First-principles data

DD-r2SCANH with spin-orbit coupling run on AgInW2O8 (P2/c) finished: computed band gap = 4.00 eV; vs experiment: AgInW2O8 (P2/c): band gap = 3.12 eV (nanostructure, UV-vis diffuse reflectance)
the study of adsorption in HSE06 (starting from r2SCAN's structures) run on orthorhombic BiMg2O6As (No. 63), (010) surface finished: adsorption energy of OH by HSE06 = 1.52 eV